| crystal | space group | case | method | remark | result | expt. |
|---|---|---|---|---|---|---|
| Ruddlesden–Popper Sr4Ti3O10 | - | scandium incorporated on the titanium sublattice | r2SCAN, against HSE06's band edges | - | donor ionization energy ΔE_D from the conduction band edge 3.09 eV; acceptor ionization energy ΔE_A from the valence band edge 0.42 eV; min(E_T − E_V, E_C − E_T) for the deepest defect level 0.42 eV | - |
| BaPdGe2(001) slab | Pmmn, no. 59 | - | the study of adsorption in BEEF-vdW (on RPBE's structures) | - | Bayesian error estimate σ for the adsorption energy of carbon (BEEF-vdW) 0.31 eV; standard deviation σ_BEEF of the binding energy of adsorbed CH3 0.22 eV; standard deviation of E_ads(C) − E_ads(CH3) over the BEEF-vdW ensemble 0.32 eV | - |
| ordered Mg0.25Hg0.25Cd0.5Se | I-42m, no. 121 | - | r2SCAN+rVV10 | - | K_0 53 GPa | - |
| Zn3SeS2 | P3m1, no. 156 | - | HSE06 | - | HSE06 Raman shift of the most intense line above 50 cm⁻¹ 167 1/cm; HSE06-calculated scattering efficiency S of the strongest Raman band above 50 cm⁻¹ 20.4 10⁻⁹ per cm and steradian; sum of HSE06 scattering efficiencies of all Raman peaks above 50 cm⁻¹ excluding longitudinal optical phonons 41.5 10⁻⁹ per cm and steradian; integrated intensity of the strongest Raman mode normalized to the total spectral area, calculated with HSE06 49 %; HSE06 maximum zone-center phonon frequency without the non-analytical term correction 332 1/cm | - |
| Y4AgS2 | Cmcm, no. 63 | neutral sulfur-site vacancy, S-rich regime | r2SCAN | - | E_form 4.94 eV | - |
| double perovskite Ba2NiMoO6 | - | - | r2SCAN | - | maximum local magnetic moment 1.66 μ_B; saturation magnetic polarisation J_s 0.00 T; energetic preference for ferromagnetism over the lowest-lying alternative ordering -27 meV per magnetic atom | ordered moment = 2.04 μB (for Ni, neutron powder diffraction) |
| Sr2LaPt | P4/nmm | - | the RPA on formation and cohesion (on r2SCAN's orbitals) | - | RPA formation energy -0.53 eV per atom | - |
| sodium metaantimonite | Pbca, no. 61 | - | r2SCAN | - | net magnetization 0.00 μB per atom | - |
| MgBeSi2As4(100) slab | I-4, no. 82 | - | r2SCAN | - | r2SCAN molecular adsorption energy of H2 -0.12 eV | - |
| orthorhombic perovskite caesium calcium iodide | - | - | r2SCAN+rVV10 | - | theoretical density 4.26 g/cm3; energy relative to the most stable decomposition products -24 meV per atom; cohesive energy E_c 3.31 eV per atom | density = 4.1 g/cm³ (single crystal) |
| La2Ni4CuGe3 | P4mm | - | r2SCAN | the magnetic order is undecided | net magnetization 0.08 μB per atom | - |
| Hf6ON2 | P-31m, no. 162 | - | r2SCAN+rVV10 | - | K_0 193 GPa | - |